crystal	space group	system	experiment	theory	remark	result
NbTaV2O8	Pm, #6	biaxially strained by +1% in the (001) plane	-	MACE-MPA-0 (machine-learned potential)	-	energy difference ΔE with respect to the unstrained lattice 1.694 meV atom⁻¹; mean in-plane stress σ_∥ (positive = tensile) 2.327 GPa
TaNbMo4	F-43m, #216	-	-	r²SCAN	doubtful: it includes the strain energy of another functional's geometry	E_f 0.07 eV per atom
ZrSn3S8	-	nanosheet	-	HSE06@PBE	-	valence band maximum below the vacuum level 7.24 eV
CsCaI3	Pnma, #62	lattice fixed to that of RbCaI3	-	revPBE	-	hole effective mass (harmonic mean over directions) 0.838 m_0
NiZn	R-3m, #166	relaxed from the CuPt structure type	-	WC	-	DOS near E_F (about ±0.2 eV) 0.739 states/eV per atom; Fermi-surface average of v_F 4.347 10⁵ m/s; total energy with respect to the CsCl structure type 132.5 meV atom⁻¹
La2TiNiS6	Fm-3m, #225	-	-	GGA-PBEsol	-	mass per unit volume 5.005 g/cm³; mean nearest-neighbour (NN) spacing 2.446 Å; unit-cell parameter a 9.148 Å; average nearest-neighbor distance at the 6-coordinate Ni site 2.237 Å
Ge9Si	I-4m2	+0.75% shear strain between [100] and [001]	-	PET-OMAD-S (machine-learned potential)	without LO-TO splitting	maximum zone-center phonon frequency (no LO-TO splitting) 380 cm^-1
CaFeReO6	Pc, #7	-	-	PBE+U	-	average volume per atom 12.5 Å³/atom
Li2Si2O5	Ccc2, #37	-	volume 11.23 Å³/atom (293 K, diffraction)	GGA-PBEsol	-	average volume per atom 11.4 Å³/atom
K4SrSe2F2	P4/mmm	-	-	PBE+D3(BJ)	-	mass per unit volume 2.253 g/cm³; mean nearest-neighbour (NN) spacing 2.759 Å; unit-cell parameter a 4.695 Å; lattice parameter c 14.71 Å; average nearest-neighbor distance at the 2-coordinate K site 2.509 Å
Hf2ZrSiO8	C222, #21	-	-	r²SCAN	-	average volume per atom 12.5 Å³/atom
ε-InSe	P-6m2, #187	-	InSe (γ, R3m): bulk modulus 24 GPa (single crystal, single-crystal XRD)	PBE+D3(BJ)	-	bulk modulus B 27 GPa
As4S3Te3	-	nanosheet	-	GGA-PBE	doubtful: the gap is so narrow that the bands may be crossed or inverted	calculated band-gap energy 0.14 eV
W4Mo3N7	P-6m2, #187	P-6m2 chemical order, 7% hetero-pairs	-	r²SCAN	-	DOS near E_F (about ±0.4 eV) 0.532 states/eV per atom; energy relative to the P-6m2 ordering with 21% unlike pairs 13.58 meV atom⁻¹
Ge5Si9	R3m, #160	biaxially strained by +1% in the (10-10) plane	-	GGA-PBEsol	-	average volume per atom 21.2 Å³/atom
Sn5S8Se2	P-3m1	P-3m1 order with 20% unlike pairs	-	LDA	-	E_f -0.49 eV per atom
PbSnSeTe	P4/mmm	-2% uniaxial strain along [110]	-	LDA	-	calculated band-gap energy 0.00 eV
Sn3SiO8	Pmm2, #25	-	-	rigid-ion Morse (force field)	-	average volume per atom 11.1 Å³/atom
Bi2AsTe3	P-3m1	-	-	LDA	-	calculated band-gap energy 0.00 eV
BaMgSe2	R-3m, #166	at a pressure of 6 GPa	-	PBE+D4	doubtful; without LO-TO splitting	maximum zone-center phonon frequency (no LO-TO splitting) 340 cm^-1
Ag3IBr2	P-3m1, #164	-	-	HSE	-	calculated minimum direct band gap 1.539 eV
Sr2TiSnO6	C2/m, #12	-	-	RPBE	doubtful: it includes the strain energy of another functional's geometry	E_f -2.46 eV per atom
CsSnI2Br perovskite	P4/mmm	+0.75% uniaxial strain along [100]	-	PET-MAD-S 1.6 (machine-learned potential)	-	energy difference ΔE with respect to the unstrained lattice 0.303 meV atom⁻¹; σ (uniaxial, tension positive) 0.279 GPa
HfZrO4	Cmmm, #65	under uniaxial strain of +2% in the [001] direction	-	GW (G0W0@PBEsol)	-	calculated band-gap energy 5.24 eV
SbCrN	P4/nmm, #129	-	-	GGA-PBE	-	magnetic moment 0.07 μ_B/atom
W3MoS8	P-6m2, #187	biaxially strained by -1.5% in the (0001) plane	Mo0.25W0.75S2 (alloy, P63/mmc): optical gap 1.9 eV (1 layer, reflectance contrast at room temperature)	HSE06@PBE	-	calculated minimum direct band gap 2.289 eV
Ba2ZrTiO6	P4/mmm, #123	-	-	PBE0	-	calculated minimum direct band gap 4.585 eV
InGa2Al3N6	P3m1, #156	-	-	r²SCAN	doubtful: it includes the strain energy of another functional's geometry	E_f -1.03 eV per atom
Mn2NbMoO8	Pm, #6	-	-	GGA-PBEsol	doubtful: it includes the strain energy of another functional's geometry	E_f -2.05 eV per atom
InGaAlAs3	Cm	+0.5% uniaxial strain along [001]	-	GGA-PBEsol	-	unit-cell parameter a 13.60 Å; cell length b 4.098 Å; lattice parameter c 5.838 Å; mass per unit volume 4.928 g/cm³; mean nearest-neighbour (NN) spacing 2.481 Å; shortest As–neighbor distance in the first coordination shell 2.450 Å
TiNbSi2	Pmm2, #25	-	-	GGA-PBEsol	-	average volume per atom 14.8 Å³/atom
GeSe	-	sheet	-	HSE06@PBE	-	calculated band-gap energy 1.26 eV